| Crystal | Symmetry | Theory | Remark | V/N [Å³ per atom] | observed |
|---|---|---|---|---|---|
| Ga$_3$Al$_2$As$_2$Sb$_3$ | I$\bar{4}$m2 | DFT (PBEsol) | - | 26.3 | - |
| Sr2CaRuO6 | Fm-3m | r2SCAN meta-GGA | not the ground state | 13.8 | - |
| NiPt | C2/m | DFT (PBEsol) | - | 12.9 | - |
| V2CS2 | P-3m1 | DFT-LDA | - | 12.8 | - |
| Tl$_2$ReCl$_6$ | Fm$\bar{3}$m | r2SCAN meta-GGA | not the ground state | 26.9 | - |
| Zr$_2$V$_3$Ir | P6$_3$/mmc | r2SCAN meta-GGA | - | 16.5 | - |
| NbSiC2 | Pmn21 | DFT (PBEsol) | - | 12.0 | - |
| cadmium selenide (CdSe) | P4$_2$/mnm | PET-MAD-S 1.6 (machine-learned potential) | - | 30.3 | CdSe (P63mc): volume = 28.05 Å³/atom (diffraction) |
| MgTaVO$_6$ | Cm | mBEEF | - | 11.8 | - |
| Zr$_3$Ti$_2$N$_5$ | I4/mmm | r2SCAN meta-GGA | - | 11.2 | - |
| HgZn$_2$S$_3$ | P3m1 | PET-OMat-S+D3(BJ) (machine-learned potential) | - | 21.4 | - |
| Y2ZrIr3 | P63/mmc | r2SCAN meta-GGA | - | 19.4 | - |